Crystal; Space group; System; Method; Remark; Result; expt.
La2PtLi; Pmc21; -; r²SCAN; -; volume per atom 27 Å3/atom; -
AlNi2Cu5; C2/m, No. 12; under 20 GPa pressure; PET-OMAD-S (machine-learned potential); -; volume per atom 10 Å3/atom; -
TaSSe; -; sheet; LDA; doubtful; electron work function 5.9 eV; -
Si2GeC3; Cm; Cm order with 36% unlike pairs; r²SCAN; -; relative energy vs. the Cm ordering with 50% heteroatomic pairs 5.126 meV/atom; -
Nb; Pm-3n, No. 223; -; MACE-MPA-0 (machine-learned potential); -; volume per atom 19 Å3/atom; Nb (Im-3m): volume = 18.07 Å³/atom (diffraction)
Ti6CrCo5; Cmmm, No. 65; -; MS1; -; net spin moment 0.3 μB/atom; -
CdIn2O4; P-42m, No. 111; -; PBEsol; -; bulk modulus B 67 GPa; -
Nb2Sn3Te10; C2/m, No. 12; -; rVV10; -; formation energy per atom -0.2 eV/atom; -
W2IrRh3Al2; Fmm2, No. 42; -; r²SCAN; -; volume per atom 14 Å3/atom; -
Cr4Co2CAs; P-3m1; -; PET-OMat-S (machine-learned potential); -; formation energy per atom 0.2 eV/atom; -
HfCo2Sn; P42/mmc, No. 131; -; r²SCAN; doubtful: it includes the strain energy of another functional's geometry; total-energy difference E − E(ordered Fm-3m) 203.0 meV/atom; -
HgP2; R3m; -; rev-vdW-DF2; -; bulk modulus B 31 GPa; -
PdSi2; C2/m, No. 12; -; r²SCAN; -; "theoretical density 5.769 g/cm^3; average distance from each atom to its closest neighbor 2.431 Å; unit-cell parameter a 8.058 Å; unit-cell edge length b 3.775 Å; unit cell dimension c 7.246 Å; β (conventional cell) 121.9 deg"; -
Sb4S2TeSeCl4; Cm; -; HSE06+D3; -; calculated minimum direct band gap 2.119 eV; -
zircon-type ScVO4; -; +3% (110) biaxial strain; B1WC; -; calculated Eg 4.0 eV; unstrained ScVO4 (I41/amd): optical gap = 3.49 eV (77 K, lowest band of the luminescence excitation spectrum)
Ag2HgSiS3Se; Cm, No. 8; -; r²SCAN; -; "aggregate shear-wave velocity VS 1.676 km s⁻¹; Debye temperature ΘD from the average sound velocity 197.4 K"; -
ordered GaSe0.25S0.75; C2/m, No. 12; C2/m-ordered, unlike-pair fraction 44%; evGW0@r2SCAN; -; calculated Eg 2.7 eV; -
Ti2ZrMoSe8; C2/m; -1.5% biaxial strain in the (100) plane; PBEsol+DMFT; -; "maximum long-time d-shell magnetic moment in the paramagnetic phase 0.973 μB; maximum equal-time d-shell moment 2.018 μB"; -
Sr2CoPO6; Fm-3m; -; PBEsol; -; "average DOS within approximately ±0.2 eV of the Fermi level 0.376 states/eV per atom; spin polarization ratio near the Fermi energy -99.94 %; G_Hill 95.41 GPa; VRH Young's modulus 242.5 GPa; maximum atom-resolved spin moment 2.822 μB; ν (Hill average) 0.271"; -
Sn5S3Se6Te; P3m1, No. 156; using the Pt5S3Se6Te cell parameters; HSE06; -; average DOS within approximately ±0.4 eV of the Fermi level 0.198 states/eV per atom; -
CaCo2Sn2; I4/mmm, No. 139; -; r²SCAN; -; average DOS within approximately ±0.2 eV of the Fermi level 0.476 states/eV per atom; -
SrCaMo2O8; I-4, No. 82; -; PBEsol; -; volume per atom 14 Å3/atom; -
rock salt CdTe; -; +1.5% biaxial strain parallel to (110), zero out-of-plane strain; r²SCAN; -; "average DOS within approximately ±0.2 eV of the Fermi level 0.429 states/eV per atom; mean Fermi velocity ⟨vF⟩ 4.887 10⁵ m/s; energy difference ΔE with respect to the unstrained lattice 3.903 meV/atom; average in-plane stress (tensile positive) 1.696 GPa"; -
Al2CuInO5; P3m1, No. 156; using the Sc2CuInO5 cell parameters; r2SCAN+rVV10; -; "reflectivity at 589 nm 9.461 %; index of refraction at 589 nm 1.739; extinction coefficient at 589 nm 0.425; index of refraction at 193 nm 2.103; extinction coefficient at 193 nm 0.590"; -
IrBO3; R-3c, No. 167; -; RPA@r2SCAN; doubtful: it includes the strain energy of another functional's geometry; formation energy per atom -1.6 eV/atom; -
AsS; C2/c, No. 15; under 1.5 GPa pressure; rev-vdW-DF2; -; calculated Eg 1.1 eV; AsS (realgar, P21/c) at ambient pressure: optical gap = 2.4 eV (photoconductivity)
H4MnO2Cl2; C2/m, No. 12; -1.5% strain applied along the [001] axis; r²SCAN; not the ground state; "maximum atom-resolved spin moment 4.551 μB; energy difference ΔE with respect to the unstrained lattice 0.521 meV/atom; uniaxial stress (tension positive) -0.622 GPa"; -
AlB3N4; Cm, No. 8; -; r2SCAN+rVV10; -; calculated Eg 3.1 eV; -
ZnMn2TiO6; R3, No. 146; +0.75% (0001) biaxial strain; r²SCAN; doubtful; hole conductivity effective mass (directional harmonic mean) 3.104 m_e; -
C10H6Br2AgI4N2; P-1; -; r2SCAN+D3(BJ); -; longest Br bond length in the first coordination shell 2.615 Å; -
In3AlN2As2; Cm, No. 8; -; MS1; doubtful: it includes the strain energy of another functional's geometry; formation energy per atom -0.1 eV/atom; -
cyclohexaselenium (Se); -; -; LDA; -; calculated Eg 1.3 eV; band gap = 1.9 eV (rhombohedral (Se6 rings))